HSE06@PBE predicts that NbS<sub>2</sub>Cl<sub>2</sub> in C2/m has a calculated band gap of 2.26 eV. In experiments on it, the band gap is 1.89 eV (single crystal, 298 K, indirect, optical absorption).

PBE predicts that PbFCl in P63/mmc (+1% uniaxial strain along [0001]) has a volume of 22.1 Å³/atom. In the lab, unstrained PbFCl (P4/nmm) shows a volume of 20.31 Å³/atom (diffraction).

r²SCAN predicts that a two-dimensional structure of GeBiSbSe<sub>4</sub> (remark: doubtful) has an ionization energy of 5.80 eV.

r²SCAN gives tungsten disilicide in P6/mmm a density of states within about 0.2 eV of the Fermi level of 0.398 states/eV per atom, a mean Fermi velocity of 8.321 10⁵ m/s and an energy relative to the P6222 structure of 666.9 meV/atom.

LDA gives Na<sub>2</sub>H<sub>2</sub>OS in Pm a volume of 12.9 Å³/atom.

LAK gives Al<sub>3</sub>PAsSb in P3m1 a calculated smallest direct gap of 1.222 eV.

LDA gives Al<sub>7</sub>PAs<sub>5</sub>Sb in R3m a mean electron effective mass of 0.35 m_e.

rev-vdW-DF2 predicts that alpha-lead(II) oxide in P4/nmm has a density of 9.046 g/cm³, a mean distance to the nearest neighbour of 2.341 Å, a lattice constant a of 4.033 Å and a mean distance from the Pb site to its 4 nearest neighbours of 2.341 Å. In the lab, it shows a density of 9.35 g/cm³ (red, tetragonal (litharge), 303 K, X-ray) and a = 3.976, c = 5.023 Å (tetragonal).

PBEsol predicts that Pt<sub>2</sub>NiCu<sub>3</sub> intermetallic in Cm has a volume of 12.5 Å³/atom.

PET-OMat-S+D3(BJ) (machine-learned potential) gives GaAl<sub>2</sub>P<sub>3</sub> (gallium aluminum phosphide) in P3m1 a volume of 20.2 Å³/atom.

PBE0 predicts that LaScB<sub>2</sub>O<sub>6</sub> in R-3 ([11-20] axis strained uniaxially by +1.5%) has a calculated smallest direct gap of 7.387 eV.

PBE gives B20 cobalt monosilicide a lowest optical phonon at the zone centre (negative if imaginary) of 188.2 cm⁻¹.

LDA gives CsPbClBr<sub>2</sub> in P4/mmm ([100] axis strained uniaxially by -3%) a mean electron effective mass of 0.16 m_e.

PET-MAD-S 1.6 (machine-learned potential) gives In<sub>6</sub>AsSb<sub>5</sub> in Cm a shear modulus (Hill average) of 21.11 GPa, a Young's modulus (Hill average) of 54.79 GPa, a Poisson's ratio (Hill average) of 0.297, a Vickers hardness (empirical estimate) of 3.188 GPa, a longitudinal speed of sound in a polycrystal of 3.609 km/s and a transverse speed of sound in a polycrystal of 1.938 km/s.

LDA predicts that NiCuIn3 in P3m1 (-0.5% uniaxial strain along [1-100]) has a density of states within about 0.2 eV of the Fermi level of 0.234 states/eV per atom.

PBE gives ScGaAl<sub>2</sub>N<sub>4</sub> (scandium gallium aluminum nitride) in P3m1 (-1.5% biaxial strain parallel to (0001)) a hole mass (harmonic mean over directions) of 0.775 m_e.